Simulation summary

Within DFT (PBEsol), the (110) cubic tantalum monoxide surface [No. 221] (6.9 Å film) is found to have a DOS within ~0.2 eV of E_F of 0.661 states/eV per atom.

Within PET-OMat-S (machine-learned potential), the (001) orthorhombic AgCeSi₂ surface [No. 63] (4.1 Å film) is found to have a surface formation energy of 0.97 J/m².

Within DFT (PBEsol), the neutral point defect V_Ni (4-fold site) in tetragonal Ga₄CuNi₃Ca₂ [No. 115] (30-atom cell) is found to have a DOS within ~0.4 eV of E_F of 0.551 states/eV per atom.

The (111) surface of L12 Ni3Ge [Pm-3m] (10.2 Å film) was studied in r2SCAN meta-GGA, where its DOS within ~0.2 eV of E_F equals 1.061 states/eV per atom.

The point defect Te_Cl in tetragonal MgK₂Cl₂I₂ [No. 139] (1 in 10) was studied in DFT-LDA (remark: doubtful: it includes the strain energy of another functional's geometry), where its ΔE_sub equals 4.31 eV.

Within rev-vdW-DF2, a free-standing 2D crystal of ZrHfS₆ (remark: doubtful) is found to have an E_vac − E_CBM of 4.93 eV.

SbAsSe4 [Cm] was studied in PET-MAD-S 1.6+D3(BJ) (machine-learned potential), where its V/N equals 26.9 Å³ per atom.

The neutral point defect Tl_Os in rhombohedral TlOsO₃ [No. 148] (40-atom cell, from the pure elements) was studied in DFT-LDA (remark: doubtful: it includes the strain energy of another functional's geometry), where its defect formation enthalpy ΔH_f equals 1.26 eV.

The (100) surface of La5NS4 [I4/mmm] (8.1 Å film) was studied in DFT (PBEsol), where its work function Φ equals 2.69 eV.

Within HSE06 hybrid DFT, Y2GaSi2 [Immm] is found to have a computed electronic band gap of 0.00 eV.

Within r2SCAN meta-GGA, the (110) surface of IrPtGe4 [I41/amd] (8.4 Å film) is found to have a work function Φ of 4.88 eV.

The point defect Ca_Ag in cubic silver tetracyanoborate [No. 215] (1 in 4) was studied in HSE06 hybrid DFT, where its computed maximum gap around the Fermi energy equals 5.149 eV, its computed energy separation between the highest filled and lowest empty states equals 0.148 eV, its cell spin magnetic moment equals 1 μB and its largest atomic spin magnetic moment equals 0.090 μB.

Within HSE06 hybrid DFT, a film with its surfaces parallel to the (110) planes of Pt₃Ba₂ (about 7 Å thick, with Ag for the outermost Pt) is found to have a computed electronic band gap of 0.00 eV.

Within r2SCAN meta-GGA, the (110) cubic ZnCu₂Zr surface [No. 225] (10.8 Å film) is found to have a DOS within ~0.2 eV of E_F of 0.417 states/eV per atom.

triclinic Ti₈O₁₅ [No. 2] was studied in r2SCAN meta-GGA, where its enthalpy of formation equals -3.30 eV/atom. Experimentally, it has a formation enthalpy of -7105 kJ/mol, or -3.2017 eV/atom (298 K).

Within SevenNet-l3i5+D3(BJ) (machine-learned potential), Hg2Zn5S6Se [Cm] is found to have a K_0 of 68 GPa.

Within DFT (PBEsol), monoclinic Fe₂Cs₂IBr₅ [No. 8] is found to have a G_H of 4.56 GPa, a VRH Young's modulus of 11.87 GPa, an ω_max(Γ) of the simulation cell of 267.5 cm^-1, a largest atomic spin magnetic moment of 3.284 μB, a Poisson's ratio (Hill) of 0.300 and a longitudinal acoustic velocity (polycrystalline average) of 1.935 km s⁻¹.

Within HSE12, marrite (PbAgAsS₃) is found to have a computed electronic band gap of 2.28 eV.

The neutral point defect V_Hf in orthorhombic Ni₄TiHf₂Ge₄ [No. 71] (33-atom cell) was studied in DFT (PBEsol), where its DOS within ~0.4 eV of E_F equals 0.553 states/eV per atom.

monoclinic Si₂AsNO [No. 4] was studied in r2SCAN meta-GGA (remark: doubtful: the cell and its end members may not have kept one structure), where its mixing energy relative to Si₂N₂O and Si₂As₂O in the Cmc21 structure equals 171.1 meV per atom.

The point defect Mg_Li (10-fold site) in tetragonal Li₄OBr₂ [No. 139] (1 in 36) was studied in DD-RSH-CAM, where its computed maximum gap around the Fermi energy equals 5.427 eV, its computed energy separation between the highest filled and lowest empty states equals 1.467 eV, its cell spin magnetic moment equals 1 μB and its largest atomic spin magnetic moment equals 0.068 μB.

Within DFT (PBEsol), the (100) surface of IrPt3 [P4/nmm] (5.5 Å film) is found to have a surface formation energy of 2.12 J/m².

Within DFT (PBEsol), the (001) cubic GaYF₆ surface [No. 225] (8.1 Å film) is found to have an E_vac − E_CBM of 3.61 eV.

HfZrVS6 [R3] was studied in DFT-LDA (remark: doubtful: it includes the strain energy of another functional's geometry), where its enthalpy of formation equals -1.38 eV/atom.

The neutral point defect v_S (site 4 of 4) in monoclinic VCsP₂S₇ [No. 5] (33-atom cell) was studied in r2SCAN+D3(BJ), where its cell spin magnetic moment equals 6 μB and its largest atomic spin magnetic moment equals 1.802 μB.

The (110) surface of WFe2Al [P4/mmm] (12.1 Å film) was studied in HSE06 hybrid DFT, where its DOS within ~0.2 eV of E_F equals 0.361 states/eV per atom.

Within SevenNet-0 (machine-learned potential), orthorhombic barium monosilicide [No. 62] is found to have an enthalpy of formation of -0.46 eV/atom. Experiment gives BaSi (Cmcm) a formation enthalpy of -100 kJ/mol (give or take 0.03, by Knudsen effusion).

The neutral point defect V_P (site 3 of 4) in monoclinic Al₅P₄As [No. 8] (50-atom cell, from the pure elements) was studied in PET-OMat-S (machine-learned potential), where its defect formation enthalpy ΔH_f equals 3.86 eV.

Within optB88-vdW, the point defect Ni_Rh in monoclinic Al₃CuCoRh [No. 5] (1 in 4) is found to have a DOS within ~0.4 eV of E_F of 0.449 states/eV per atom.

rhombohedral BiSrO₃ [No. 148] was studied in TASK, where its computed electronic band gap equals 1.21 eV.

The neutral point defect Ga_Zr in cubic GaNi₄Zr [No. 216] (24-atom cell, from the pure elements) was studied in PET-MAD-S 1.6 (machine-learned potential), where its defect formation enthalpy ΔH_f equals 2.09 eV.

the (101̄1) rhombohedral calcium titanate surface [No. 148] (8.7 Å film) was studied in r2SCAN meta-GGA, where its E_vac − E_CBM equals 1.13 eV.